DFT results

Within PET-OMat-S (machine-learned potential), B2 AlCo is found to have a V/N of 11.6 Å³ per atom.

Within MACE-MPA-0 (machine-learned potential), rhombohedral ordered In0.5Al0.5GaO3 (R3, no. 146) is found to have a V/N of 10.4 Å³ per atom.

Within PET-OMAD-S (machine-learned potential), trigonal Ga2NAs (P3m1, no. 156) is found to have a V/N of 16.7 Å³ per atom.

tetragonal NaGaSe2 (I4/mcm, no. 140) was studied in PET-MAD-S 1.6 (machine-learned potential), where its V/N equals 23.1 Å³ per atom.

Within GGA-PBE, germanium (Ge) is found to have a V/N of 23.9 Å³ per atom. When it is measured, the volume is 22.64 Å³/atom (298 K, diffraction).

Within GGA-PBEsol, tetragonal ordered Ga0.8Al0.2N (I-4, no. 82) is found to have a V/N of 11.2 Å³ per atom.

In4GaP2Sb3 (Cm) was studied in PET-MAD-S 1.6 (machine-learned potential), where its V/N equals 29.7 Å³ per atom.

Within GGA-PBEsol, CrB-type nickel monoboride is found to have a V/N of 7.8 Å³ per atom. When it is measured, the volume is 8.02 Å³/atom (diffraction).

rhombohedral Cu2TiCr3S8 (R-3m, no. 166) was studied in SevenNet-0 (machine-learned potential), where its V/N equals 17.4 Å³ per atom.

Within r²SCAN+D3(BJ), AlIn3Se4 (P1) is found to have a V/N of 26.5 Å³ per atom.

Within PBE+D3(BJ), monoclinic SeS5 (C2, no. 5) is found to have a V/N of 23.9 Å³ per atom.

Within GGA-PBEsol, loellingite iron diarsenide is found to have a V/N of 14.7 Å³ per atom. Experiment gives FeAs2 (Pnnm) a volume of 15.24 Å³/atom (diffraction).

SnHf2SiO8 (Pmmm) was studied in SevenNet-l3i5 (machine-learned potential), where its V/N equals 11.6 Å³ per atom.

Within MACE-MPA-0 (machine-learned potential), rhombohedral BAlAsSb (R3m, no. 160) is found to have a V/N of 21.0 Å³ per atom.

Within PET-MAD-S 1.6 (machine-learned potential), cubic ordered CdTe0.75S0.25 (P-43m, no. 215) is found to have a V/N of 32.6 Å³ per atom.

rhombohedral PdNi (R-3m, no. 166) was studied in GGA-PBEsol, where its V/N equals 12.7 Å³ per atom.